Calculated properties

Compound	Symmetry	Method	Remark	Result	lab value
Ca4Se3Cl2	C2/m	r2SCAN+rVV10	-	formation energy from the elements -2.4 eV atom⁻¹	-
Ce3Co2Pd2P4	Immm	r2SCAN	-	formation energy from the elements -1.2 eV atom⁻¹	-
Pd2SiS4	P4/nmm	r2SCAN+rVV10	-	D_calc 3.94 g/cm^3; formation energy with respect to competing phases 107 meV per atom; crystal binding energy relative to isolated atoms 4.20 eV atom⁻¹	-
MnFe4Si3	Im-3m	PBE	-	magnetic moment per atom 0.4 μ_B/atom	MnFe4Si3 (alloy, P63/mcm): saturation moment per atom 0.9523 μB (20 K, vibrating-sample magnetometry)
lead sulfite	Pnma	r2SCAN+rVV10	-	formation energy from the elements -1.4 eV atom⁻¹	formation enthalpy -1.36 eV/atom (298.15 K)
SrNi2O4Br	P2_1/m	r2SCAN+rVV10	the magnetic order is undecided	largest local moment 0.81 Bohr magnetons; spontaneous magnetization 0.09 T; E(lowest non-FM order) − E(FM) 0.0 meV per magnetic atom	-
iron(II,III) oxide	Cmcm	r2SCAN	-	magnetic moment per atom 0.0 μ_B/atom	Fe3O4 (magnetite, Fd-3m): saturation moment per atom 0.586 μB (0 K)
BaZn2GeAs	I4mm	r2SCAN+rVV10	-	bulk modulus B 55 GPa	-